[rSCAN] CuAuK4AsP (#8), at 1 GPa: computed smallest direct gap = 1.319 eV
[DFT-r2SCAN] Pb3ZrTi2O9 (Pm): computed smallest direct gap = 2.624 eV
[DFT-HSE06] ordered CsTe0.75Se0.25 (#6): computed smallest direct gap = 1.949 eV, median energy of the optical transitions = 5.808 eV
[B1WC] AuCs5O2S (#123): computed smallest direct gap = 2.573 eV, median energy of the optical transitions = 8.205 eV
[B3PW91] Zn3S2Se (#186), at 2 GPa: computed smallest direct gap = 3.267 eV
[r2SCANh] HgGaF5 (Immm): computed smallest direct gap = 3.683 eV
[DD-r2SCANH] C16H11ISe (P1): computed smallest direct gap = 2.777 eV
[DFT-HSE06] Zn2PbHgS3Se (#8), on the lattice of CdHgZn2S3Se: computed smallest direct gap = 2.224 eV, hole mass (harmonic mean over directions) = 0.786 m_e
[B1WC] C2H2N2O (#62): computed smallest direct gap = 5.373 eV
[DFT (LDA)] AuYOSe (#67): computed smallest direct gap = 0.569 eV
[DFT-HSE06] Sn2Ca3GeF18 (#155): computed smallest direct gap = 7.955 eV, median energy of the optical transitions = 16.07 eV
[DD-RSH-CAM] cobalt(III) chloride (#148): computed smallest direct gap = 4.480 eV, median energy of the optical transitions = 8.448 eV
[GW (G0W0@r2SCAN)] ReVMo2Te8 (#44), -2% biaxial strain in the (010) plane: computed smallest direct gap = 1.202 eV
[DFT-PBEsol] pyrochlore lanthanum stannate, +3% uniaxial strain along [110], other dimensions held: computed smallest direct gap = 2.522 eV [experimental value: unstrained La2Sn2O7 (pyrochlore, Fd-3m): band gap 4.5 eV]
[revM11] silicon diselenide (#14): computed smallest direct gap = 8.261 eV
[DFT-HSE06] orthorhombic tridymite (SiO2) (C2221), +1.8% shear strain between [001] and [100]: computed smallest direct gap = 7.417 eV, energy relative to the unstrained cell = 0.394 meV/atom, shear stress = 0.455 GPa [experimental value: unstrained SiO2 (P42/mnm): optical gap 8.75 eV (single crystal, 290 K, optical absorption threshold)]